Calculated properties

Formula, Symmetry, System, Method, Result, expt.
antiperovskite Sr3SnO, Pm-3m, -, r2SCAN, lattice parameter a 5.153 Å; theoretical density 4.826 g/cm3; average distance from each atom to its closest neighbor 2.790 Å, "a = 5.137 Å (300 K, synchrotron powder XRD), density 4.78 g/cm³ (perovskite type)"
PdTiGe, "P-62m, #189", "+2% uniaxial strain along [1-100], other dimensions held", PET-OMat-S (machine-learned potential), E_strain 4.040 meV/atom; applied uniaxial stress (σ > 0 for tension) 3.965 GPa, -